Q: What does GGA-PBEsol give for RbIO₃ (space group Pmn2₁, No. 31)?
A: The cell volume per atom is 18.0 Å³/atom.
When RbIO3 (Pm-3m) is measured, the volume is 18.47 Å³/atom (diffraction).

Q: What does optPBE-vdW give for Hg₃Mg₂Se₅ (space group R3m, No. 160)?
A: The min. optical phonon freq. at Γ (imag. as negative) is 16.02 1/cm.

Task: estimate the r²SCAN result for Ba₂LaSbO₆ (space group C2/m, No. 12).
Answer: cell volume per atom 16.2 Å³/atom

Task: estimate the r²SCAN+D3(BJ)-ATM result for NaRhS₂ (space group P-3m1, No. 164) ([11-20] axis strained uniaxially by -1%).
Answer: min. optical phonon freq. at Γ (imag. as negative) 138.5 1/cm, average electronic part of the relative permittivity 9.609 and long-wavelength index of refraction (isotropic average) 3.100

Q: What does HSE give for Mg2Zn2CdO5 (space group Cm)?
A: The computed energy gap is 2.61 eV.

Task: estimate the r²SCAN+D3(BJ) result for Sb₃AsO₄F₄ (space group P1, No. 1) (remark: doubtful: it relaxed to a cell whose proportions differ from the given one's by over 8%).
Answer: cell volume per atom 16.6 Å³/atom

Q: What does MACE-MPA-0 (machine-learned potential) give for Nb₂W₃C₂N₃ (space group P-6m2, No. 187)?
A: The incompressibility is 325 GPa.

Task: estimate the rMS-RPBEl result for SrTa₂S₄O₂ (space group C2, No. 5).
Answer: heat of formation -1.67 eV/atom